DFT results

Formula, Symmetry, Case, Theory, Remark, Result, experimental value
TiCoCuAl, Pmm2, -, PET-OMat-S (machine-learned potential), -, volume 13 Å^3/atom, -
moganite (SiO2), C2/c, -, PBEsol, -, volume 13 Å^3/atom, "volume 12.67 Å³/atom (298 K, diffraction)"
LuRu3B, Pm-3m, on the lattice of HfRu3B, SevenNet-l3i5 (machine-learned potential), without LO-TO splitting, ω_max(Γ) 622 cm⁻¹, -
BeZnGe2N4, I-4, at 3 GPa, r2SCAN+D3(BJ)+SOC, -, "theoretical direct gap Eg,dir 3.053 eV", -
TaPd, P4/mmm, -, r2SCAN+D3(BJ)-ATM+SOC, -, density of states within about 0.4 eV of the Fermi energy 0.670 states/eV per atom, -
Mg2Ti2Pd, I4/mmm, -, OFR2, -, density of states within about 0.2 eV of the Fermi energy 1.125 states/eV per atom, -
Hg5S3SeTe, R3m, on the lattice of Cd5S3SeTe, r2SCAN, without LO-TO splitting, ω_max(Γ) 279 cm⁻¹, -
Cs3RbAu4, Pm-3m, -, B3PW91, -, theoretical energy band gap 2.9 eV, -
TaTiRu6, P4/mmm, -, r2SCAN+SOC, -, E_f -0.2 eV atom⁻¹, -
Ru5TiSi4, P4/mmm, -, r2SCAN, -, volume 13 Å^3/atom, -
orthorhombic bismuth metasilicate, Cmc21, -1% biaxial strain in the (100) plane, r2SCAN, -, volume 14 Å^3/atom, -
AlGaTe3, Cc, +1% biaxial strain in the (100) plane, PBEsol, -, wavenumber of the lowest-lying optical phonon at the Brillouin zone centre (negative if imaginary) 29.07 cm⁻¹, -